According to PBE, orthorhombic Y3Os8B6 (yttrium osmium boride) (space group Fmmm, No. 69) has a volume of 14 Å³/atom.

According to rev-vdW-DF2, rhombohedral BiPoBr (space group R-3m, No. 166) has a density of 7.55 g/cm³.

According to r2SCAN+U, cubic FeIn3O6 (iron indium oxide) (space group Ia-3, No. 206) has a largest atomic moment of 4.06 μB, a magnetisation of 0.00 T and a lead of parallel spins over the best other order of -16 meV per magnetic atom.

According to r2SCAN, of the electrons alone, at long wavelengths, tetragonal ThGeO4 (space group I41/amd, No. 141) has a refractive index of 1.930 and a birefringence of 0.077. When ThGeO4 (I41/amd) is measured, the refractive index is 1.954 (at 589 nm, along c, polarizing microscope).

At the HSE06 level, monoclinic TlRbH2S2 (space group Pm, No. 6) shows a calculated band gap of 2.1 eV.

According to r2SCAN+rVV10, Cd3ZnTe4 (space group C2) has a volume of 33 Å³/atom.

According to r2SCAN, tetragonal La2Sc4Al5 intermetallic (space group I4/mmm, No. 139) has a highest vibration at Γ, without the longitudinal shift of 289 cm⁻¹, a lowest optical vibration of 40 cm⁻¹ and a frequency of La in step with its own copies of 75 cm⁻¹.

According to r2SCAN, hexagonal LiYSi (lithium yttrium silicide) (space group P-6m2, No. 187) has a density of 3.47 g/cm³, an energy above competing phases of 62 meV/atom, a cohesive energy of 4.06 eV/atom and a states at Fermi level of 0.20 per eV per atom.

At the r2SCAN level, kalsilite (AlKSiO4) (space group P63, No. 173) shows a calculated band gap of 5.2 eV.

According to rev-vdW-DF2, KNa2H3 (space group P-3m1) has a net magnetic moment of 0.0 μB/atom.

At the r2SCAN level, half-Heusler BiMgLi shows a volume of 26 Å³/atom.

At the r2SCAN level, rhombohedral SmH2Cl (space group R-3m, No. 166) shows a volume of 14 Å³/atom.

At the r2SCAN+rVV10, averaged at 300 K level, cubic Rb2NaScCl6 (rubidium sodium scandium chloride) (space group Fm-3m, No. 225) shows a mean hole mass of 2.13 mₑ.

At the r2SCAN+rVV10 level, monoclinic CaBiI (calcium bismuth iodide) (space group P21/m, No. 11) shows a density of 6.41 g/cm³, a cohesive energy of 3.27 eV/atom and a states at Fermi level of 0.082 per eV per atom.

At the the Bethe-Salpeter equation (on r2SCAN's bands) level, orthorhombic PdCs2Cl2F2 (space group Cmmm, No. 65) shows a binding energy of the lowest singlet exciton by the Bethe-Salpeter equation of 3.095 eV, a height of the first bright exciton above the lowest singlet of 2753 meV, a separation of the lowest singlet from the first that isn't dark of 2470 meV and a height of the lowest singlet exciton above the lowest triplet of 569.6 meV.

According to the Bethe-Salpeter equation (on r2SCAN's bands), cubic Cs3VS4 (cesium vanadium sulfide) (space group I-43m, No. 217) (gap: G0W0) has a binding energy of the lowest singlet exciton by the Bethe-Salpeter equation of 1.466 eV, a separation of the first bright exciton from the lowest singlet of 213 meV, a total oscillator strength of the first bright exciton of 0.53 per nm³, a best-polarised oscillator strength of the first bright exciton of 0.5 per nm³ and a height of the lowest singlet exciton above the lowest triplet of 259.5 meV.

At the r2SCAN+rVV10 level, monoclinic AgAsS2 (space group Cc, No. 9) shows a net magnetic moment of 0.0 μB/atom.

At the r2SCAN+D4 level, LuSeF (space group Pmmn) shows a lowest optical vibration at Γ of 56 cm⁻¹ and a highest vibration at Γ, with the longitudinal shift of 435 cm⁻¹.

At the r2SCAN level, AuAlGeSe4 (space group I-4) shows a calculated band gap of 1.4 eV.

According to r2SCAN, trigonal SrMgZn4P4 (strontium magnesium zinc phosphide) (space group P-3m1, No. 164) has a net magnetic moment of 0.0 μB/atom.

At the Boltzmann equation in PET-MAD, on a structure that the potential relaxed and DFT didn't level, rhombohedral TaCsB2O6 (space group R-3m, No. 166) (temperature: 300) shows a mean lattice thermal conductivity at 300 K by the Boltzmann equation in a learned potential of 1.81 W/(m K), a lattice thermal conductivity in its best direction at 300 K by the Boltzmann equation in a learned potential of 2.46 W/(m K), a lattice thermal conductivity in its worst direction at 300 K by the Boltzmann equation in a learned potential of 0.52 W/(m K), a ratio of the best direction's lattice thermal conductivity to the worst's at 300 K by the Boltzmann equation in a learned potential of 4.76, a mean lattice thermal conductivity with one isotope of each element at 300 K by the Boltzmann equation in a learned potential of 1.82 W/(m K) and a mean width of the phonons, as a share of their frequency, at 300 K by the Boltzmann equation in a learned potential of 6.0 %.

According to r2SCAN+rVV10 with independent particles and HSE06's gap, where absorption reaches 1 per μm, Y2Se3 (space group Pnma) (remark: 0.68 eV above the gap) has a photon energy at which absorption reaches 1 per μm of 1.74 eV.

According to GW (G0W0 from r2SCAN), K4P3H7 (space group R3) has a calculated band gap of 5.3 eV.

According to r2SCAN, tetragonal BiOI (space group P4/nmm, No. 129) has an electronic permittivity by r2SCAN of 6.99.

According to r2SCAN, monoclinic Zn2OF2 (space group C2/c, No. 15) has a least direct gap in r2SCAN, from whose bands the model starts of 2.01 eV.

According to r2SCAN+rVV10, tetragonal WAgO2I2 (space group I-4m2, No. 119) has a formation energy of -1.0 eV/atom.

According to r2SCAN, Sr2HgO2Cl2 (space group C2/m) has a static dielectric constant of 16.

At the r2SCAN+rVV10 level, ZrNbAs (space group I4/mmm) shows a net magnetic moment of 0.0 μB/atom.

According to r2SCAN, marshite (CuI) has a static dielectric constant of 7. When it is measured, the static permittivity is 6.5 (experimental value quoted from Hanson et al.).

According to r2SCAN, BaGaSi (space group P-6m2) has a share of sunlight that a flat surface absorbs of 59 %, a plasmonic quality −ε1/ε2 at 555 nm of 0.00, a reflectance at 555 nm of 38 %, a transmittance of daylight through a film 10 nm thick of 30 % and a contrast of the reflectance between polarisations at 555 nm of 19 points.

At the r2SCAN level, triclinic Pr3AgO6 (praseodymium silver oxide) (space group P-1, No. 2) (remark: 4f moments left out) shows a net magnetic moment of 0.0 μB/atom.

According to r2SCAN+rVV10 with independent particles and HSE06's gap, where absorption reaches 1 per μm, tetragonal GaSbO4 (space group I41md, No. 109) (remark: 0.67 eV above the gap) has a photon energy at which absorption reaches 1 per μm of 3.57 eV.